| compound | space group | functional | remark | V/N [Å³ per atom] | observed |
|---|---|---|---|---|---|
| MnFe2Pt4Ni4 | Immm | SevenNet-0 (machine-learned potential) | - | 13 | - |
| BaSrPt2Al12 | I4/mmm | r²SCAN | - | 20 | - |
| Sc3CuAg2Se6 | P-31m, trigonal | GGA-PBEsol | - | 20 | - |
| Mn3Al3SiGe2 | Fmm2, orthorhombic | r²SCAN | - | 12 | - |
| tantalum dihydride | Fm-3m, cubic | TM | - | 8 | - |
| YCu2P2 | P4/nmm, tetragonal | GGA-PBEsol | - | 15 | - |
| RaF2 | Fm-3m | PET-MAD-S 1.6+D3(BJ) (machine-learned potential) | - | 22 | volume 21.52 Å³/atom (diffraction) |
| AgCdGaTe2Se | Cc, monoclinic | HSE | - | 30 | - |
| TiNiAl2 | Cmcm, orthorhombic | MEAM (force field) | doubtful: it relaxed to a cell whose proportions differ from the given one's by over 8% | 14 | - |
| Sr2ZnSb2 | Cmc21, orthorhombic | PET-MAD-S 1.6+D3(BJ) (machine-learned potential) | - | 31 | - |
| zirconium disilicide | P21/m, monoclinic | HSE | - | 17 | ZrSi2 (Cmcm): volume 16.79 Å³/atom (diffraction) |
| Nb4CrN5 | I4/m, tetragonal | MACE-MPA-0 (machine-learned potential) | - | 11 | - |
| Re2SSeTe2 | P-1, triclinic | rVV10 | - | 23 | - |
| Ru3Ir2NiAl2 | P4/mmm, tetragonal | r2SCAN+rVV10 | - | 13 | - |
| Rb2TeCl2Br4 | I4/m, tetragonal | PET-OMAD-S (machine-learned potential) | - | 33 | - |
| monoclinic cobalt monogermanide | - | LDA | - | 13 | - |
| AgCu8 | C2/m, monoclinic | GFN1-xTB (tight binding) | - | 14 | - |
| Hf4Fe4Ir2Rh2AlIn3 | Fmm2, orthorhombic | HSE12 | - | 15 | - |
| CsBr2F | P4/mmm, tetragonal | HSE | - | 34 | - |
| La3AlS6 | R3, rhombohedral | OFR2 | - | 25 | - |
| ZrMoGe | Pnma, orthorhombic | GGA-PBEsol | - | 17 | - |
| Sc3RuPt2 | P-3m1, trigonal | r²SCAN | - | 17 | - |
| MgCdTi2N4 | Pc, monoclinic | r²SCAN | - | 13 | - |
| rock-salt germanium monoselenide | Fm-3m, cubic | LDA | - | 21 | GeSe (Pnma): volume 22.91 Å³/atom (diffraction) |